DFT results

Task: estimate the r²SCAN+D3(BJ) result for a 2D form of copper indium telluride (CuInTe2) [P-4m2, #115] (3 layers).
Answer: E_vac − E_CBM 3.98 eV

Task: estimate the SevenNet-l3i5 (machine-learned potential) result for zincblende indium antimonide.
Answer: K0 38 GPa
When InSb (F-43m) is measured, the bulk modulus is 47 GPa (zincblende).

Q: What does GGA-PBE give for Ba3SrF4Cl4 [I4mm, #107]?
A: The electron effective mass m* is 0.60 m0.

Task: estimate the GGA-PBEsol result for the (0001) surface plane of Pt2Rh [P-3m1, #164] (20.4 Å film).
Answer: D(E) averaged from about 0.2 eV below to about 0.2 eV above EF 1.935 states/eV per atom

Task: estimate the GGA-PBEsol result for C49 titanium disilicide [Cmcm, #63].
Answer: D(E) averaged from about 0.2 eV below to about 0.2 eV above EF 0.256 states/eV per atom

Task: estimate the GGA-PBE result for S_Br in Ti2PBr [P-6m2, #187] (11.1% S).
Answer: a 3.359 angstrom, cell parameter along the c axis 6.864 angstrom, doped-site bond distance d_avg, averaged over the 6 nearest neighbours 2.626 angstrom and change in average atomic volume -1.516 %

Q: What does TPSS give for the (100) surface plane of RuAl2 [I4/mmm, #139] (6.3 Å film) (remark: doubtful: it includes the strain energy of another functional's geometry)?
A: The surface energy per unit area is 2.66 J/m².

Task: estimate the GGA-PBE result for the (10-10) surface plane of Na2AgSn [P63/mmc, #194] (12.6 Å film).
Answer: average nearest-neighbor distance ⟨dNN⟩ 2.972 angstrom, film thickness (nucleus to nucleus) 10.90 angstrom and smallest interatomic separation 2.713 angstrom

Q: What does GGA-PBEsol give for the (001) surface of Zr3CN2 [Immm] (19.5 Å film)?
A: The surface energy per unit area is 2.66 J/m².

Task: estimate the GGA-PBE result for InScGa2Al2N6 [Cm, #8].
Answer: E_f -0.80 eV per atom

Task: estimate the HSE result for the (0001) surface of hexagonal-diamond Ge [P63/mmc] (6.7 Å film, hydrogen-capped).
Answer: theoretical energy gap 1.08 eV

Task: estimate the MACE-MPA-0 (machine-learned potential) result for the (100) surface plane of TiVO4 [P-421m, #113] (6.8 Å film).
Answer: surface energy per unit area 0.66 J/m²

Q: What does GGA-PBE give for Pt3Au2Cu [C2/m]?
A: The E_f is -0.04 eV per atom.

Task: estimate the GGA-PBE result for a (100)-oriented slab of TiCu (about 8 Å thick, with Co for the outermost Cu).
Answer: magnetic moment 0.06 μB/atom

Q: What does PET-OMat-S+D3(BJ) (machine-learned potential) give for Si substituting for Al in ScIn2AlN4 [P-42m] (1 in 4)?
A: The substitutional energy is 0.07 eV.

Q: What does revPBE give for GeSi4C [Imm2] (remark: doubtful: it includes the strain energy of another functional's geometry)?
A: The E_f is 0.32 eV per atom.

Task: estimate the rev-vdW-DF2 result for BN [Fmm2].
Answer: E_f -1.37 eV per atom
When BN (hexagonal, P63/mmc) is measured, the formation enthalpy is -252.5 kJ/mol, or -1.308 eV/atom (298 K).

Q: What does WC give for the (010) surface plane of aragonite-type lead carbonate (10.3 Å film)?
A: The E_vac − E_CBM is 3.33 eV.

Q: What does r²SCAN give for the (110) surface plane of B2 PdCu (12.8 Å film) (remark: doubtful: it includes the strain energy of another functional's geometry)?
A: The surface energy per unit area is 1.62 J/m².

Task: estimate the r²SCAN result for Sb_Sn in K2SnAs2 [C2/c, #15] (1 in 6).
Answer: total magnetization of the cell 1 Bohr magnetons and maximum atom-resolved spin moment 0.091 Bohr magnetons

Task: estimate the MACE-MPA-0 (machine-learned potential) result for FeW3 [Fm-3m, #225].
Answer: V/N 15.0 Å^3/atom

Q: What does PBE+D3(BJ) give for magnesium tin nitride (MgSnN2) [R3m, #160]?
A: The V/N is 14.5 Å^3/atom.

Q: What does MACE-MPA-0 (machine-learned potential) give for Cd3GeS4 [R3m, #160]?
A: The second-order elastic constant C44 is 18.31 GPa, the highest phonon frequency at q = 0 for the cell used in the calculation is 236.1 cm⁻¹, the enthalpy of mixing ΔH_mix from the R3m end members GeS and CdS is -7.234 meV/atom, the Voigt-Reuss-Hill Poisson ratio ν_VRH is 0.335, the isotropic aggregate VP is 3.900 km/s and the shear sound speed (polycrystalline) is 1.942 km/s.

Q: What does GGA-PBE give for In_Ti in Ba2ZrTiO6 [Pmm2, #25] (1 in 4) (remark: doubtful: the moment doesn't fit the electron count, so bands are partly filled on this k-mesh)?
A: The total magnetization of the cell is 0.885 Bohr magnetons and the maximum atom-resolved spin moment is 0.101 Bohr magnetons.

Q: What does GGA-PBEsol give for the (001) surface plane of η-AuSn4 [Ccce, #68] (9.8 Å film) (remark: doubtful)?
A: The D(E) averaged from about 0.2 eV below to about 0.2 eV above EF is 0.467 states/eV per atom.

Q: What does GGA-PBE give for the (100) surface plane of GaAl2 [C2/m, #12] (14.1 Å film) (remark: doubtful: it includes the strain energy of another functional's geometry)?
A: The surface energy per unit area is 0.59 J/m².

Task: estimate the HSE06@PBE result for the (110) surface of anatase-type ZrO2 [I41/amd] (7.1 Å film).
Answer: theoretical smallest direct gap 5.223 eV
In experiments on bulk ZrO2 (monoclinic, P21/c), the smallest direct gap is 5.3 eV (electron energy loss spectroscopy).

Q: What does GGA-PBE give for the (101) surface plane of PdPb2 [I4/mcm, #140] (11.3 Å film)?
A: The average nearest-neighbor distance ⟨dNN⟩ is 2.897 angstrom, the film thickness (nucleus to nucleus) is 9.666 angstrom and the smallest interatomic separation is 2.788 angstrom.

Task: estimate the LDA result for Sb_Se in Cu2OSe [C2, #5] (1 in 8).
Answer: a 4.451 angstrom, b lattice parameter 4.447 angstrom, cell parameter along the c axis 5.794 angstrom, doped-site bond distance d_avg, averaged over the 4 nearest neighbours 2.543 angstrom and change in average atomic volume 1.265 %

Task: estimate the GGA-PBEsol result for NbWSi4 [Cmmm].
Answer: E_f -0.51 eV per atom

Task: estimate the rev-vdW-DF2 result for a sheet of Ge4S2SeTe [Pm] (2 layers).
Answer: cleavage energy Ecl 0.46 J/m²

Task: estimate the GGA-PBE result for BeSnAs2 [R3m, #160].
Answer: K0 59 GPa